Simulation summary

According to GGA-PBEsol, GaSbTeO6 (P312, No. 149) has a hole conductivity effective mass (directional harmonic mean) of 0.703 mₑ, a Voigt–Reuss–Hill shear modulus of 25.02 GPa, a Young's modulus (Voigt–Reuss–Hill average) of 65.63 GPa, an elastic stiffness constant C11 of 187.7 GPa, an elastic stiffness constant C12 of 100.7 GPa and an elastic stiffness constant C13 of 26.95 GPa. At the WC level, Hf2N2S (Immm, No. 71) shows a calculated VBM–CBM gap of 2.00 eV. According to r²SCAN, La2YO3 (P-3m1, No. 164) has a formation energy per atom of -3.09 eV/atom. At the GGA-PBEsol level, HfZrCo2Zn (Imm2, No. 44) ([010] axis strained uniaxially by +2.25%) shows an atomic volume of 15.2 Å³/atom. At the r2SCAN+D3(BJ) level, aluminum monotelluride (R-3m, No. 166) (+1.5% biaxial strain parallel to (0001)) shows a length of lattice vector a of 4.153 Å, a c lattice constant of 25.70 Å, a crystallographic density Dx of 4.012 g cm⁻³, an average nearest-neighbor distance of 2.615 Å, a shortest Al nearest-neighbour distance of 2.538 Å and a longest Al bond length in the first coordination shell of 2.691 Å. According to PET-MAD-S 1.6 (machine-learned potential), Ag2Zr2Zn (I4/mmm) has a formation energy per atom of -0.12 eV/atom. In experiments on unstrained SnSe (Pnma), the band gap is 0.88 eV (polycrystal, 95% dense, UV-Vis-NIR reflectance). According to TASK, orthorhombic tin monoselenide (Pnma, No. 62) (applied [010]–[100] shear of +4.5%) has a calculated VBM–CBM gap of 1.40 eV. At the QSGW level, CaMnF6 (R-3m, No. 166) shows a calculated VBM–CBM gap of 8.45 eV. At the PET-MAD-S 1.6 (machine-learned potential) level, Hf4RhZn (P4/mmm, No. 123) shows a formation energy per atom of -0.43 eV/atom. According to r2SCAN+D3(BJ), Zr3S3SeTe2 (Cm) (-1.5% biaxial strain in the (001) plane) has an E_strained − E_unstrained of 5.638 meV atom⁻¹ and a mean in-plane stress σ∥ (positive = tensile) of -2.325 GPa. At the PBEsol+D3 level, Ba3Se2Te (P-3m1, No. 164) shows a hole conductivity effective mass (directional harmonic mean) of 0.443 mₑ. At the r2SCAN+rVV10 level, Mg2Pb4TeSSe4 (C2/m, No. 12) shows a hole conductivity effective mass (directional harmonic mean) of 0.216 mₑ. At the GGA-PBEsol level, InAlPSb (Pmm2) (at 1.5 GPa) shows an atomic volume of 26.2 Å³/atom. According to PET-OMat-S (machine-learned potential), SiGe (Imm2, No. 44) has a lowest zone-center optical phonon frequency (negative if imaginary) of 96.05 cm^-1. According to GGA-PBEsol, TaNbCu3Al3 (P4mm, No. 99) has an elastic stiffness constant C33 of 204.3 GPa, an elastic stiffness constant C44 of 76.69 GPa, a ν (Hill average) of 0.298, a longitudinal acoustic velocity (polycrystalline average) of 5.524 km s⁻¹, a speed of sound (shear waves, polycrystal) of 2.962 km s⁻¹ and a θD^el of 403.8 K. At the GGA-PBEsol level, NaSrScF6 (P312, No. 149) shows an atomic volume of 15.4 Å³/atom. According to PET-MAD-S 1.6 (machine-learned potential), AuCuF6 (R-3, No. 148) (applied [0001]–[11-20] shear of +1.5%) has a lowest zone-center optical phonon frequency (negative if imaginary) of 87.17 cm^-1. At the GGA-PBEsol level, SrCuTeF (P4/nmm) (remark: doubtful: two programs disagree under PBEsol) shows a lowest zone-center optical phonon frequency (negative if imaginary) of 14.86 cm^-1. At the r²SCAN level, Cs2Ga2As2O (C2/m, No. 12) (applied [100]–[010] shear of +2.25%) shows a calculated VBM–CBM gap of 1.31 eV. At the GGA-PBEsol level, HfMoCN (P31m, No. 157) (remark: without LO-TO splitting) shows a highest Γ-point phonon frequency of 807 cm^-1. At the r²SCAN level, LiCoBr4 (I-4, No. 82) shows an atomic volume of 31.1 Å³/atom. In experiments on TiNi3 (P63/mmc), the volume is 11.67 Å³/atom (diffraction). At the GGA-PBEsol level, TiNi3 (Fmmm, No. 69) shows an atomic volume of 11.3 Å³/atom. At the HISS+SOC level, BaHfV2O8 (P-3m1) (remark: without LO-TO splitting) shows a highest Γ-point phonon frequency of 1035 cm^-1. According to r²SCAN, Mg2SeTe (I-42d, No. 122) (external pressure of 3 GPa) has an atomic volume of 28.0 Å³/atom.